First-principles data

1. (110) rock-salt MgSe surface, film 5.8 angstroms in thickness: HSE06@PBE theoretical smallest direct gap 0.979 eV; vs experiment: bulk MgSe (zinc blende, F-43m): band gap 4.05 eV (300 K)
2. stishovite (SiO2) (P42/mnm, no. 136), (100) facet, film 4.2 angstroms in thickness: HSE06@PBE theoretical smallest direct gap 6.659 eV; vs experiment: bulk SiO2 (P42/mnm): optical gap 8.75 eV (single crystal, 290 K, optical absorption threshold)
3. Ga3As2Sb (Imm2), (010) surface, 12.5 Å film: HSE06+D3(BJ) theoretical smallest direct gap 1.235 eV
4. ordered Ge0.25Si0.75 (P3m1, no. 156): DFT (r2SCAN) theoretical smallest direct gap 1.001 eV